Calculated properties

crystal; space group; case; method; result; measured
Bi3 Sm5; P63/mcm, No. 193; -; GGA-PBEsol; PBEsol gap of the bands other than f, at the valence in the Hubbard-I limit 0.0 eV; -
Sr2CaSnSe4; Cm; -; r²SCAN; volume 29.4 Å³ per atom; -
Ge1 Li2 O5 V1; P4/nmm, No. 129; -; r²SCAN; calculated band gap 1.49 eV; -
Lu2NBr2; P-3m1; -; r2SCAN+rVV10, from the Fermi surface; mean plasma frequency 3.39 eV; -
Zr3Os4CuBe; C2/m; -; r²SCAN; volume 15.9 Å³ per atom; -
antiperovskite Sc3SnC; -; -; GGA-PBE; magnetic moment 0.00 μB per atom; -
RbOCN; Ima2; -; r²SCAN; volume 18.2 Å³ per atom; -
Cs2 F6 Mn1 Pb1; R-3m, No. 166; -; r2SCAN+U; formation energy -2.87 eV per atom; -
CoF4; I-43m; -; r2SCAN+U; volume 15.7 Å³ per atom; -
Nb6 S8 Tl1; P-6, No. 174; -; r²SCAN; formation energy -1.24 eV per atom; -
Sr2AgO2I; R-3m; -; r2SCAN+rVV10; "density 5.01 g/cm³; energy above competing phases 74 meV/atom; cohesive energy 4.43 eV/atom"; -
ZrSiSb; P4/nmm; -; r²SCAN; bulk modulus 112 GPa; -
K1 La1 O6 Ru2; R32, No. 155; transition: Curie; PBE linear response, mean field; mean-field Curie temperature by linear response 257 K; -
Ni1 O3 V1; P-1, No. 2; j: 0.2, double counting: following, kelvin: 600; PBEsol+DMFT at 600 K with J = 0.2 eV; magnetic ions' share of the states at the poorer edge of the gap by DMFT, taken as 0 if there is no gap or a wide band sets it 0.0 %; -
ScVPd2Sn2; I-42d; -; r²SCAN; "density 7.60 g/cm³; energy above competing phases 102 meV/atom; cohesive energy 4.44 eV/atom"; -
As1 I3 Zn3; Pm, No. 6; -; r²SCAN; "density 4.95 g/cm³; energy above competing phases -11 meV/atom; cohesive energy 2.13 eV/atom"; -
Sn2 Y1 Zn1; P4/nmm, No. 129; -; r²SCAN; magnetic moment 0.00 μB per atom; -
GeB4O8; C2/c; -; r2SCAN+rVV10; formation energy -2.37 eV per atom; -
Cs1 Fe1 Se3 Zr1; Cmcm, No. 63; -; r2SCAN+rVV10; volume 26.6 Å³ per atom; -
half-Heusler CePdBi; -; -; r²SCAN; calculated band gap 0.52 eV; -
Be1 Mn1 Pt2; P4/mmm, No. 123; -; r²SCAN; "largest atomic moment 4.01 μB; magnetisation 0.00 T; size of the spin polarisation at Fermi level 0.0 %; lead of parallel spins over the best other order -219 meV per magnetic atom"; -
Cs2SnAs2; Ibam; -; r2SCAN+rVV10; volume 39.3 Å³ per atom; volume 39.40 Å³/atom (diffraction)
Li3Mo2N4; R-3m; -; r²SCAN; volume 9.1 Å³ per atom; -
Ag2HgS2; C2/m; -; HSE; calculated band gap 1.79 eV; -
TlInS2; R-3m; -; r²SCAN; "density 6.56 g/cm³; energy above competing phases -32 meV/atom; cohesive energy 3.30 eV/atom"; -
Cu2 Gd2 Mg1; P4/mbm, No. 127; -; r²SCAN; "largest atomic moment 7.20 μB; magnetisation 1.65 T; size of the spin polarisation at Fermi level 10 %; lead of parallel spins over the best other order 11 meV per magnetic atom"; -
ordered LiI0.75Br0.25; I-42m, No. 121; -; GGA-PBE; formation energy -1.32 eV per atom; -
CaAl2Se4; Cccm; -; r2SCAN+rVV10; "shear modulus 23 GPa; Young's modulus 58 GPa"; -
I1 Mo1 S1; P-1, No. 2; -; r²SCAN; "density 5.65 g/cm³; energy above competing phases 133 meV/atom; cohesive energy 3.88 eV/atom"; -
Fe1 O6 Ra2 Ta1; P4/mmm, No. 123; -; r2SCAN+U; "largest atomic moment 3.78 μB; magnetisation 0.00 T; lead of parallel spins over the best other order -265 meV per magnetic atom"; -
Ca2 Cr1 O6 Os1; R-3, No. 148; -; r²SCAN; "density 6.22 g/cm³; energy above competing phases 19 meV/atom; cohesive energy 5.70 eV/atom"; -
Li3MnFe3O8; R-3m; -; r2SCAN+U; "largest atomic moment 3.99 μB; magnetisation 0.00 T; lead of parallel spins over the best other order -23 meV per magnetic atom"; -